We ran r2SCAN+D3(BJ) on rhombohedral SiSbH (R3m) and found that its volume is 22.9 Å³ per atom.
We ran r2SCAN+D3(BJ)-ATM on rhombohedral In7PAs6 (R3m) (at 4 GPa) and found that its volume is 26.2 Å³ per atom.
When orthorhombic intermetallic Pd3In (Pmmn) is calculated with HSE, the volume is 16.0 Å³ per atom.
We ran revTPSS on cubic intermetallic PdAuSn (F-43m) and found that its volume is 20.5 Å³ per atom.
We ran r2SCAN+D4 on monoclinic copper chloride CuCl3 (C2/m) and found that its volume is 21.9 Å³ per atom.
When orthorhombic iron platinum boride Fe3PtB2 (Fmm2) is calculated with r²SCAN, the volume is 10.0 Å³ per atom.
We ran LDA on Cs2SeF2Cl4 (I4/mmm) (+2.25% uniaxial strain along [110]) and found that its volume is 24.2 Å³ per atom.
When orthorhombic lanthanum gallium selenide LaGaSe2 (Pmn2_1) is calculated with LAK, the volume is 26.6 Å³ per atom.
We ran SevenNet-l3i5+D3(BJ) (machine-learned potential) on monoclinic TeAsI (P2_1/m) and found that its volume is 31.4 Å³ per atom.
When orthorhombic osmium dinitride (Pnnm) is calculated with GGA-PBEsol, the volume is 8.9 Å³ per atom.
When rhombohedral Mg4SnSe2Te3 (R3m) (-1% biaxial strain in the (0001) plane) is calculated with PET-OMat-S (machine-learned potential), the volume is 25.2 Å³ per atom.
We ran vdW-DF-cx on orthorhombic elemental nitrogen (Cmcm) (-1.5% uniaxial strain along [010]) and found that its volume is 17.9 Å³ per atom.
We ran HSE on orthorhombic ruthenium diboride and found that its volume is 8.8 Å³ per atom. In experiments on it, the volume is 8.97 Å³/atom (diffraction).
We ran WC on orthorhombic intermetallic VMo (Cmmm) and found that its volume is 14.2 Å³ per atom.
When hexagonal intermetallic Mo2Co3Ni (P-6m2) is calculated with GGA-PBEsol (remark: doubtful), the volume is 12.1 Å³ per atom.
We ran r2SCAN+D3(BJ) on monoclinic silver tetrachloroaurate (C2/c) (-1% biaxial strain in the (001) plane) and found that its volume is 24.1 Å³ per atom. Measurements on unstrained AgAuCl4 (C2/c) find a volume of 24.88 Å³/atom (diffraction).
When cubic intermetallic PdIn (Pm-3m) (+1.5% uniaxial strain along [111]) is calculated with LAK, the volume is 18.9 Å³ per atom.
When rhombohedral NaZnSeH (R-3m) is calculated with optB86b-vdW, the volume is 18.3 Å³ per atom.
We ran HSE on MgLaGe2 (P4/mmm) and found that its volume is 22.8 Å³ per atom.
When tetragonal ordered In0.5Ga0.25Al0.25As (P-4m2) is calculated with PET-OMAD-S (machine-learned potential), the volume is 25.4 Å³ per atom.
We ran LDA on SnSi4 (C2/m) and found that its volume is 21.9 Å³ per atom.
We ran GGA-PBEsol on monoclinic Ag2CdGeSe3Te (Cm) and found that its volume is 27.0 Å³ per atom.
We ran HSE on tetragonal La2Co2O3S2 (I4/mmm) (remark: not the ground state) and found that its volume is 16.1 Å³ per atom.
We ran optB86b-vdW on tetragonal zirconium nickel silicide ZrNi2Si2 (I4/mmm) (-2.25% biaxial strain in the (110) plane) and found that its volume is 13.3 Å³ per atom. Experiment gives unstrained ZrNi2Si2 (I4/mmm) a volume of 13.61 Å³/atom (diffraction).